| compound | symmetry | case | functional | remark | formation energy [eV/atom] | experimental value |
|---|---|---|---|---|---|---|
| hexagonal Ti2SiGe | P-6m2 | - | PBE | doubtful: it includes the strain energy of another functional's geometry | -0.39 | - |
| tetragonal GeBi2Te4 | I-4m2 | - | PET-OMAD-S (machine-learned potential) | - | -0.05 | GeBi2Te4 (alloy, R-3m): formation enthalpy = -0.1688 eV/atom (quantitative DTA) |
| Mg2TiGeO6 | R3 | - | PBEsol | - | -2.61 | - |
| NbWSe4 | Cm | sheet, 1 layer | rev-vdW-DF2 | - | -0.62 | - |
| monoclinic Bi3AsSe6 | Cm | - | PBE+D3(BJ) | - | -0.31 | - |
| rhombohedral In2Ag3 | R-3m | - | r²SCAN | - | 0.03 | - |
| monoclinic ZrO2 | P21/c | - | MACE-MPA-0 (machine-learned potential) | - | -3.53 | formation enthalpy = -1101 kJ/mol (monoclinic) |
| monoclinic TaZrS4 | P2/m | - | PBE | doubtful: it includes the strain energy of another functional's geometry | -1.26 | - |
| CaCl2-type CaBr2 | - | - | MS2 | doubtful: it includes the strain energy of another functional's geometry | -2.23 | formation enthalpy = -682.8 kJ/mol |
| cubic Cu2O | Pn-3m | - | PBE+D3 | doubtful: it includes the strain energy of another functional's geometry | -0.28 | formation enthalpy = -170 kJ/mol (298 K, NIST-JANAF thermochemical tables) |
| hexagonal TaN | P63/mmc | - | PET-OMat-S (machine-learned potential) | - | -0.96 | TaN (phase not stated): formation enthalpy = -243.3 kJ/mol (298 K) |
| tetragonal Cd2SSe | P4/mmm | - | revPBE | doubtful: it includes the strain energy of another functional's geometry | -0.39 | - |
| orthorhombic Mo3WO12 | Amm2 | two-dimensional structure, 1-layer-thick film | PBE | doubtful: it includes the strain energy of another functional's geometry | -1.90 | - |
| orthorhombic NiFe3B2 | Fmm2 | - | LDA | doubtful: it includes the strain energy of another functional's geometry | -0.32 | - |
| rhombohedral AlScO3 | R-3 | - | SevenNet-0 (machine-learned potential) | - | -3.27 | - |
| trigonal V3Nb2TaN6 | P31m | - | r²SCAN | doubtful: it includes the strain energy of another functional's geometry | -0.98 | - |
| orthorhombic AgCuNi2Y4Mg2 | Amm2 | - | r²SCAN | doubtful: it includes the strain energy of another functional's geometry | -0.32 | - |
| rhombohedral GaInSSe | R3m | - | PET-OMAD-S+D3(BJ) (machine-learned potential) | - | -0.54 | - |
| Cs2SiSe3 | C2/m | - | PET-OMat-S (machine-learned potential) | - | -1.02 | - |
| rhombohedral Pd2Co5 | R-3m | - | PET-OMat-S (machine-learned potential) | - | 0.08 | - |
| rhombohedral MoWB4 | R3m | - | PBEsol | - | -0.44 | - |
| rhombohedral Al2SbP | R3m | - | PBEsol | - | -0.27 | - |
| monoclinic PtSn2SSe5 | Cm | - | rev-vdW-DF2 | - | -0.37 | - |
| trigonal HfSSe | P3m1 | - | PET-OMAD-S+D3(BJ) (machine-learned potential) | - | -1.51 | - |
| orthorhombic RhTe2 | Pnnm | - | revPBE | doubtful: it includes the strain energy of another functional's geometry | -0.25 | - |
| monoclinic ZnCdMg2S2O2 | Pm | - | PBEsol | - | -1.46 | - |
| monoclinic Pt7PdSe8 | Pm | - | r²SCAN | doubtful: it includes the strain energy of another functional's geometry | -0.38 | - |
| η-Sn4Au | Ccce | - | PBEsol | - | -0.13 | Sn4Au (η, Aea2): formation enthalpy = -38.7 kJ/mol (273 K) |
| monoclinic Ga2InAlSb4 | Pm | - | PBEsol+D3(BJ) | doubtful: it includes the strain energy of another functional's geometry | 0.00 | - |
| vacancy-ordered double perovskite HfRb2Cl6 | - | - | r²SCAN | - | -2.30 | - |
| tetragonal ScCsBr2Cl | P4/mmm | - | PET-MAD-S 1.6 (machine-learned potential) | - | -2.05 | - |
| tetragonal ZnAuLa2 | P4/mmm | - | PBE | - | -0.56 | - |